r²SCAN+rVV10 gives monoclinic RbInP2Se7 (No. 5) a mean atomic volume of 29.4 Å³ per atom.
r²SCAN predicts that tetragonal Zr8In (No. 139) has a mean atomic volume of 23.0 Å³ per atom.
r²SCAN predicts that monoclinic Ba5Pb3Cl (No. 12) has a mean atomic volume of 40.7 Å³ per atom.
r²SCAN+rVV10 gives cubic K2SiCl6 (No. 225) a mean atomic volume of 24.1 Å³ per atom.
r²SCAN gives tetragonal HfAl2 (No. 141) a mean atomic volume of 17.4 Å³ per atom.
r²SCAN predicts that laurionite (lead chloride hydroxide) has a mean atomic volume of 17.6 Å³ per atom. Measurements on Pb(OH)Cl (Pnma) find a volume of 17.33 Å³/atom (diffraction).
r²SCAN gives monoclinic Ni2Au2Zn3 (No. 12) a mean atomic volume of 13.7 Å³ per atom.
r²SCAN+rVV10 gives tetragonal Sr2CaGaO (No. 123) a mean atomic volume of 24.9 Å³ per atom.